First-principles data

In the lab, LiNbO3 (R3c) shows a volume of 10.62 Å³/atom (293 K, diffraction). Calculations on LiNbO3 [Amm2, orthorhombic] with PBEsol yield an average volume per atom of 12.3 Å³/atom. With MACE-MPA-0 (machine-learned potential), we obtain for Ti4VCN4 [R3m, rhombohedral] ([0001] axis strained uniaxially by +1%) an average volume per atom of 9.5 Å³/atom. With optB86b-vdW, we obtain for C54 TiSi2 [Fddd, orthorhombic] (+3% biaxial strain parallel to (010), zero out-of-plane strain) a N(E) within ~0.2 eV of EF of 0.401 states/eV per atom. Measurements on unstrained LiCl (Fm-3m) find an optical gap of 8.6 eV (lowest absorption peak). With GW (G0W0 from LDA), we obtain for rock-salt LiCl (uniaxial strain ∥ [111]: +2%, transverse dimensions constant) a calculated Eg (direct) of 8.826 eV. Calculations on Mg2Zn3O5 [I-4m2, tetragonal] (at p = 12 GPa) with rigid-ion Morse (force field) yield an average volume per atom of 11.0 Å³/atom. With PBE, we obtain for In2Ga2AlSb5 [Imm2, orthorhombic] (biaxial ε∥ = -1.5%, (001) plane) (remark: doubtful) an E_strained − E_unstrained of 3.235 meV atom⁻¹. Calculations on NaCuH2S2 [Pccm, orthorhombic] with mBJ yield a conduction-band effective mass of 0.68 m₀. With PBE+U, we obtain for Sr2Zn2MnF12 [P-1, triclinic] an a of 5.736 angstrom, a unit cell dimension b of 6.345 angstrom and a c lattice constant of 7.551 angstrom. With r2SCAN, we obtain for Li2PbO2 [P2_12_12_1, orthorhombic] a calculated Eg (direct) of 2.472 eV. With PBEsol, we obtain for Cd3Se3O10 [P2_1, monoclinic] (biaxial ε∥ = -4.5%, (010) plane) a first-shell O bond distance (max.) of 1.764 angstrom and a strain along the (010) plane normal of 3.619 %. Calculations on Al2AsSb [R3m] with r2SCAN yield an E_form of -0.40 eV/atom. In the lab, KNi2Se2 (ThCr2Si2-type tetragonal, I4/mmm) at ambient pressure shows a = 3.893, c = 13.316 Å (15 K, neutron powder diffraction). Calculations on ThCr2Si2-type KNi2Se2 (at p = 3 GPa) with PBE yield an a of 3.909 angstrom, a c lattice constant of 12.59 angstrom, a volumetric mass density of 5.428 g/cm³, a ⟨dNN⟩ of 2.553 angstrom, a smallest first-neighbour distance of nickel of 2.365 angstrom and a first-shell Ni bond distance (max.) of 2.365 angstrom.